DFT results

With HSEsol, we obtain for Al1 P1 S1 Zn1 in R3m a heat of formation of -0.8 eV per atom.
With r²SCAN+U, we obtain for Li1 Mo2 O4 in Imma a computed Kane parameter Ep for the transition across the lowest direct bandgap of 0.04 eV, a computed offset of the absorption edge above Eg of 0.08 eV, a birefringence at 589 nm of 0.588 and a real part of the complex refractive index at 589 nm of 2.21.
Calculations on Fe4 Ni5 in I4/mmm with r2SCAN yield a density ρ of 8.54 g/cm³, a formation energy with respect to competing phases of 30 meV/atom, a cohesion energy of 4.73 eV per atom and a DOS at the Fermi level of 0.98 per eV per atom.
With HSE06, we obtain for Sr2YTaO6 in I4/m a computed band-gap energy of 5.5 eV. When Sr2YTaO6 (P21/c) is measured, the optical gap is 4.7 eV (at room temperature, from the onset of optical absorption).